DFT results

Task: estimate the PBEsol result for karrooite (magnesium dititanate) (Cmcm, No. 63).
Answer: volume per atom 11.3 Å³/atom
When it is measured, the volume is 11.37 Å³/atom (diffraction).

Q: What does r2SCAN+rVV10 give for Li2Ni12As7 (P-6, No. 174)?
A: The rigidity modulus is 31 GPa and the Young's modulus of elasticity is 87 GPa.